Calculations on YAgSe₂ (#113) with DFT (PBEsol) yield a volume of 23.4 Å³/atom. With HSE03, we obtain for MgLuScB₆ (#187) a volume of 10.3 Å³/atom. With DFT (PBEsol), we obtain for ordered Sn₀.₄Ge₀.₆Se₀.₈Te₀.₂ (#8) a volume of 24.7 Å³/atom. Calculations on Pb₄MgSeS₄ (#87) with DFT (r2SCAN) yield a volume of 25.6 Å³/atom. Calculations on AgInBi (#71) with r²SCAN+D4 yield a volume of 24.6 Å³/atom. With DFT (PBEsol), we obtain for Zr₂N₂Te (#63) a volume of 16.3 Å³/atom. Calculations on Fe8Co6MnNi (Fmmm) with DFT (PBEsol) yield a volume of 11.0 Å³/atom. Calculations on BaMgGaSn₂ (#119) with PET-OMAD-S (machine-learned potential) yield a volume of 27.8 Å³/atom. With PET-OMAD-S (machine-learned potential), we obtain for InAl₂BAs₄ (#160) a volume of 21.8 Å³/atom. With DFT (PBEsol), we obtain for SrY₄Pt₄ (#12) a volume of 24.8 Å³/atom. With DFT (PBEsol), we obtain for RePtFe₂ (#12) (remark: not the ground state) a volume of 12.4 Å³/atom. With PET-OMAD-S (machine-learned potential), we obtain for K₂TlCl₃ (#71) a volume of 30.8 Å³/atom. With r²SCAN+D3(BJ)-ATM, we obtain for SrRuZnP (#129) a volume of 21.8 Å³/atom. With DFT (r2SCAN), we obtain for Ba₂SrAg (#160) a volume of 52.9 Å³/atom. Calculations on TiVMo₂N₄ (#156) with DFT (r2SCAN) yield a volume of 9.6 Å³/atom. With DFT (r2SCAN), we obtain for ordered Cd₀.₅Hg₀.₅S₀.₅Se₀.₅ (#156) a volume of 27.5 Å³/atom. With DFT (r2SCAN), we obtain for bcc In a volume of 26.7 Å³/atom. Experimentally, In (I4/mmm) has a volume of 26.14 Å³/atom (diffraction). Calculations on ordered ZnTe₀.₂S₀.₄Se₀.₄ (#1) with r²SCAN+D4 yield a volume of 22.2 Å³/atom. With PET-OMat-S (machine-learned potential), we obtain for Ta₅Zn (#10) a volume of 17.6 Å³/atom. Calculations on Li2CdSiTe4 (I-42m) with DFT (LDA) yield a volume of 28.8 Å³/atom. Calculations on Cd₂ZnSe₃ (#44) with DFT (PBEsol) yield a volume of 26.0 Å³/atom. Calculations on IrCo₃ (#187) with MACE-MPA-0 (machine-learned potential) yield a volume of 12.1 Å³/atom. With DFT (r2SCAN), we obtain for Ba₄PdCuZn₂ (#187) a volume of 38.1 Å³/atom. Calculations on ordered Ba₀.₂Ca₀.₈Te (#12) with hybrid DFT (HSE06) yield a volume of 34.6 Å³/atom.